[r2SCAN-L] tetragonal SrScAs (space group P4/nmm) (remark: doubtful: it includes the strain energy of another functional's geometry): formation energy from the elements = -0.97 eV/atom
[LDA] PtSi2 (space group Pnnm), Ga substituting for Si, 1 in 16: mean density of states in a window of roughly ±0.4 eV centred on EF = 0.350 states/eV per atom
[PET-OMat-S (machine-learned potential)] triclinic ZnGa₂SSe₃ (space group P1), gold substitutional on zinc, sublattice concentration 1/5: substitution energy E_sub = 1.93 eV
[r2SCAN] AgCNS (space group Pnnm), Se substituting for N, 25% Se: net spin magnetic moment per cell = 1 μB, largest atomic spin magnetic moment = 0.368 μB
[PBEsol] MgNi3 (space group P63/mmc), (0001) surface, 8.2 Å film: mean density of states in a window of roughly ±0.2 eV centred on EF = 1.200 states/eV per atom, spin polarisation of the electronic states near the Fermi level = -58.04 %, largest atomic spin magnetic moment = 0.480 μB, magnetocrystalline anisotropy energy (positive for an easy axis) = -0.028 meV atom⁻¹, E_MCA/A of the film (> 0 for easy axis) = -0.313 mJ/m², μ_orb of the most magnetic element = 0.037 μB
[N12] orthorhombic Rh₆NiAl₅(010) (space group Cmmm), 12.6 Å thick film: mean density of states in a window of roughly ±0.2 eV centred on EF = 0.732 states/eV per atom, spin polarisation of the electronic states near the Fermi level = -27.34 %, largest atomic spin magnetic moment = 0.514 μB
[HSE06] AgInSbS4 (space group Imma): mean density of states in a window of roughly ±0.4 eV centred on EF = 0.285 states/eV per atom
[HSE06] hexagonal Ru₅Rh (space group P6̄m2): calculated E_gap = 0.00 eV
[HSE06] monoclinic PbCdSn₂Se₄ (space group P2/m), neutral cadmium antisite on the tin site (site 2 of 2), 32-atom simulation cell: calculated largest eigenvalue gap in the neighborhood of the Fermi level = 0.440 eV, calculated energy separation between the highest filled and lowest empty states = 0.440 eV
[HSE06] monoclinic KNdW₂O₈ (potassium neodymium double tungstate) (space group C2/m) (remark: doubtful): calculated largest eigenvalue gap in the neighborhood of the Fermi level = 5.150 eV, calculated energy separation between the highest filled and lowest empty states = 5.150 eV
[r2SCAN] monoclinic Zr₄Ni₈AlGaSb₂ (space group C2/m): formation energy from the elements = -0.61 eV/atom
[r2SCAN+SOC] tetragonal AgNi₅Te₈ (space group I4̄m2), neutral vacancy on the tellurium sublattice (next to 1 Ag and 3 Ni), 28-atom simulation cell: mean density of states in a window of roughly ±0.4 eV centred on EF = 0.575 states/eV per atom
[PET-OMat-S (machine-learned potential)] monoclinic Y₂CoGa₂ (space group C2/m): GH = 29.01 GPa, VRH Young's modulus = 77.42 GPa, Poisson's ratio νH in the Hill approximation = 0.334, polycrystalline longitudinal sound velocity = 4.376 km/s, transverse acoustic velocity vT in polycrystalline form = 2.183 km/s, Debye temperature from elastic constants = 266.3 K
[PBEsol] tetragonal Ag₂CuPS₄(100) (space group I4̄), 11.1 Å thick film: ionisation energy = 5.70 eV
[HLE17] Mg2C (space group Fm-3m), W substituting for Mg, 1 in 32 (remark: doubtful: the moment doesn't fit the electron count, so bands are partly filled on this k-mesh): net spin magnetic moment per cell = 3.704 μB, largest atomic spin magnetic moment = 1.756 μB
[r2SCAN+D3(BJ)] L12 TaRh₃(111), 17.8 Å thick film: specific surface energy = 3.17 J/m²
[r2SCAN+SOC] orthorhombic TaTi₂Mo₅ (space group Fmmm): mean density of states in a window of roughly ±0.4 eV centred on EF = 0.937 states/eV per atom
[HSE06] Ru2PN3 (space group Pm): calculated E_gap = 0.00 eV
[HSE06] hexagonal WAl₅ (space group P6₃22), rhenium substitutional on tungsten, sublattice concentration 1/6: mean density of states in a window of roughly ±0.4 eV centred on EF = 0.161 states/eV per atom
[SevenNet-0 (machine-learned potential)] BaSr3O8 (space group Pmm2): B0 = 54 GPa
[r2SCAN] naquite (iron monosilicide), iridium substitutional on silicon, 25% Ir-doped: lattice parameter a = 4.596 Å, average nearest-neighbor distance at the 13-coordinate dopant site = 2.634 Å, atomic volume change ΔΩ/Ω0 = 13.55 %
[PBEsol] orthorhombic Li₂Ba₂BiSb (space group Imma): formation energy from the elements = -0.93 eV/atom
[PBEsol] Zr2Ni2In (space group Cmmm): mean density of states in a window of roughly ±0.2 eV centred on EF = 0.713 states/eV per atom
[MACE-MPA-0 (machine-learned potential)] orthorhombic Ir₂NiCu₂Al₅ (space group Amm2) (remark: without LO-TO splitting): highest Γ-point phonon frequency = 342 cm^-1
[r2SCAN+D3(BJ)] orthorhombic black elemental phosphorus, chlorine at a substitutional site, sublattice concentration 1/24: calculated largest eigenvalue gap in the neighborhood of the Fermi level = 0.284 eV, calculated energy separation between the highest filled and lowest empty states = 0.000 eV; vs experiment: undoped P (orthorhombic black phosphorus (A17), Cmce): band gap 0.35 eV
[SOGGA] monoclinic Ba₂Mg₆In (space group C2/m), strontium substitutional on barium, sublattice concentration 1/8 (remark: doubtful: it includes the strain energy of another functional's geometry): substitution energy E_sub = 0.02 eV
[r2SCAN+rVV10] orthorhombic CrGaSe₃ (space group Cmc2₁), two-dimensional crystal, 1L: electron affinity χ = 4.95 eV
[PBEsol] tetragonal V₄Al₅(001) (space group I4/mmm), 7.1 Å thick film: workfunction = 4.46 eV
[PBEsol] tetragonal RbBe₄As₃ (space group P4/mmm), neutral vacancy on the beryllium sublattice, relative to the pure elements, supercell of 32 atoms (remark: doubtful): ΔEf = 0.87 eV
[SG4] cubic Au₄In₇Bi (space group P4̄3m), zinc substitutional on indium (site 1 of 3), sublattice concentration 1/14: mean density of states in a window of roughly ±0.4 eV centred on EF = 0.338 states/eV per atom
[r2SCAN0] triclinic Ga₃Al₄As₂Sb₅ (space group P1), neutral antimony antisite on the arsenic site (site 2 of 2), 28-atom simulation cell: calculated largest eigenvalue gap in the neighborhood of the Fermi level = 2.197 eV, calculated energy separation between the highest filled and lowest empty states = 2.197 eV
[r2SCAN+D3(BJ)] tetragonal InGa₂Al₂P₅(100) (space group I4̄m2), 5.9 Å thick film (remark: doubtful: it includes the strain energy of another functional's geometry): specific surface energy = 1.12 J/m²